Calculated properties

Crystal	Symmetry	Case	Method	Result	experiment
SrGaSiH	#156	-1.2% biaxial strain parallel to (10-10)	PBEsol	calculated smallest direct gap 1.036 eV	-
C12H4F4Cl2O2	#2	-	r2SCAN+D4	calculated smallest direct gap 1.561 eV	-
InAl6As3Sb4	#160	in the InGa6As3Sb4 lattice	r2SCAN	calculated smallest direct gap 0.362 eV	-
In3Y4BN8	#156	P = 2.5 GPa	HLE17	calculated smallest direct gap 0.503 eV	-
In5As3S3	#25	ε_biax = +3.6% in the (010) plane, all other strains zero	TASK	calculated smallest direct gap 1.162 eV	-
Na2AgTlF6	#146	-1% biaxial strain parallel to (11-20)	LDA	calculated smallest direct gap 1.010 eV	-
CdAl4Sb4Se	#160	+2.4% axial strain in the [11-20] direction	TASK	calculated smallest direct gap 1.842 eV	-
Ga2S2Te	#109	-2% biaxial strain parallel to (110)	HSE06	calculated smallest direct gap 3.039 eV	-
C28H10F8Te4	#14	-	optB88-vdW	calculated smallest direct gap 1.512 eV	-
RhTeCl	#12	-	HSE06+D3	calculated smallest direct gap 1.790 eV; hole effective mass (harmonic mean over directions) 1.463 m₀	band gap = 0.7 eV (295 K, transmission EELS excitation onset)
Hf5S2Se8	C2/m	-	rev-vdW-DF2	calculated smallest direct gap 0.435 eV	-
ordered Cd0.25Mg0.75S0.75Te0.25	#160	-	HSEsol	calculated smallest direct gap 2.454 eV	-